{"formula": "rhombohedral ordered InP0.25Sb0.75", "sg": "R3m", "xc": "r2SCAN", "calculated band gap Eg [eV]": 0.00}
{"formula": "InAlTe2", "sg": "Cm", "case": "-1.5% uniaxial strain along [100]", "xc": "optB86b-vdW", "calculated band gap Eg [eV]": 0.60}
{"formula": "monoclinic ordered Mo0.5W0.5Al3", "sg": "C2/m", "xc": "WC", "calculated band gap Eg [eV]": 0.00}
{"formula": "orthorhombic Co4IrPtNi2Al8", "sg": "Fmm2", "xc": "LDA", "calculated band gap Eg [eV]": 0.00}
{"formula": "trigonal Ti3Pt2NiSi3", "sg": "P3m1", "case": "uniaxial strain ε = -2% along [11-20]", "xc": "HSE06", "calculated band gap Eg [eV]": 1.24}
{"formula": "rhombohedral ordered AlAs0.4Sb0.6", "sg": "R-3m", "case": "uniaxial strain ε = +2% along [0001]", "xc": "LDA", "calculated band gap Eg [eV]": 0.00}
{"formula": "monoclinic Rb2Na2Pb4SbAs3", "sg": "Cm", "case": "biaxially strained by +2% in the (001) plane, cell otherwise fixed", "xc": "HSE06", "calculated band gap Eg [eV]": 0.57}
{"formula": "hexagonal Cu3Sn", "sg": "P6_3/mmc", "case": "+4.5% [0001]/[11-20] shear strain", "xc": "v2-sregTM", "calculated band gap Eg [eV]": 0.00, "observed": "unstrained Cu3Sn (Cmcm): band gap 0 eV (metallic, no gap)"}
{"formula": "tetragonal Zr2PdCu", "sg": "P4/mmm", "xc": "PBEsol+DMFT", "calculated band gap Eg [eV]": 0.00}
{"formula": "monoclinic ordered GeSe0.5Te0.5", "sg": "Cm", "case": "biaxial ε∥ = +3%, (001) plane", "xc": "GW (G₀W₀@r2SCAN)", "calculated band gap Eg [eV]": 0.53}
{"formula": "cubic YGaH6", "sg": "Fm-3m", "xc": "AK13", "calculated band gap Eg [eV]": 3.49}
{"formula": "orthorhombic GaB2Sb3", "sg": "Imm2", "xc": "CAM-B3LYP", "calculated band gap Eg [eV]": 3.19}
{"formula": "tetragonal TiW2Al5", "sg": "P4/mmm", "case": "uniaxial strain ε = -0.5% along [110]", "xc": "HSE06", "calculated band gap Eg [eV]": 0.00}
{"formula": "tetragonal MgCd2WN4", "sg": "I-42m", "case": "at the lattice parameters of MgZn2WN4", "xc": "PBEsol", "calculated band gap Eg [eV]": 1.92}
{"formula": "cubic Mg4Au8Al3Si", "sg": "Pm-3m", "xc": "HSE06", "calculated band gap Eg [eV]": 0.00}
{"formula": "MgAg2SnTe3Se", "sg": "Cm", "xc": "PBE0", "calculated band gap Eg [eV]": 1.45}
{"formula": "trigonal RaP2O6", "sg": "P-31m", "case": "at the lattice parameters of RaAs2O6", "xc": "M05", "calculated band gap Eg [eV]": 6.21}
{"formula": "monoclinic InTeBr", "sg": "C2/m", "xc": "rMS-RPBEl", "calculated band gap Eg [eV]": 1.09}
{"formula": "tetragonal SrAu2Zn2", "sg": "P4/nmm", "xc": "HISS+SOC", "calculated band gap Eg [eV]": 0.00}
{"formula": "orthorhombic Cd2GeO4 (cadmium orthogermanate)", "sg": "Pbam", "xc": "MN12-SX", "calculated band gap Eg [eV]": 2.19, "observed": "Cd2GeO4 (Pnma): band gap 3.15 eV (powder, photoelectrolysis spectra)"}
{"formula": "trigonal Ta2WVSe8", "sg": "P3m1", "xc": "r2SCAN+rVV10", "calculated band gap Eg [eV]": 0.00}
{"formula": "trigonal ordered Ga0.5Al0.5N", "sg": "P-3m1", "xc": "HSE06+D3", "calculated band gap Eg [eV]": 3.64}
{"formula": "tetragonal ordered Cu4Sn0.5Ge0.5", "sg": "P422", "case": "uniaxial strain ε = +0.5% along [110]", "xc": "HSE06", "calculated band gap Eg [eV]": 0.00}
{"formula": "rhombohedral Ca2AuP", "sg": "R3m", "xc": "HSE06", "calculated band gap Eg [eV]": 0.86}
{"formula": "Ca2NiPdO6", "sg": "R3", "xc": "ωB97X", "calculated band gap Eg [eV]": 7.80}
{"formula": "cubic Ir7Sn", "sg": "Fm-3m", "case": "+2.4% [110] uniaxial strain, lateral dimensions fixed", "xc": "MVS", "calculated band gap Eg [eV]": 0.00}
{"formula": "rhombohedral LiSc2BiO6", "sg": "R3", "case": "R3 atomic arrangement with 100% mixed pairs", "xc": "HSE06", "calculated band gap Eg [eV]": 3.73}
{"formula": "tetragonal NpCuSbO", "sg": "P4/nmm", "xc": "PBEsol+SOC", "calculated band gap Eg [eV]": 0.00}
{"formula": "L12 FePd3", "case": "under 5 GPa pressure", "xc": "HSE06", "calculated band gap Eg [eV]": 0.00, "observed": "FePd3 (Pm-3m) at ambient pressure: band gap 0 eV (a metal, no gap)"}
{"formula": "tetragonal Nb2Pt", "sg": "P4/nmm", "xc": "vdW-DF2", "calculated band gap Eg [eV]": 0.00, "observed": "Nb2Pt (P42/mnm): band gap 0 eV (a metal, no gap)"}
{"formula": "NpRh2Ge2", "sg": "I4/mmm", "case": "+1% biaxial strain in the (110) plane", "xc": "PBEsol", "calculated band gap Eg [eV]": 0.00}
{"formula": "AgScTe2", "sg": "I-42d", "xc": "PBEsol", "calculated band gap Eg [eV]": 1.31}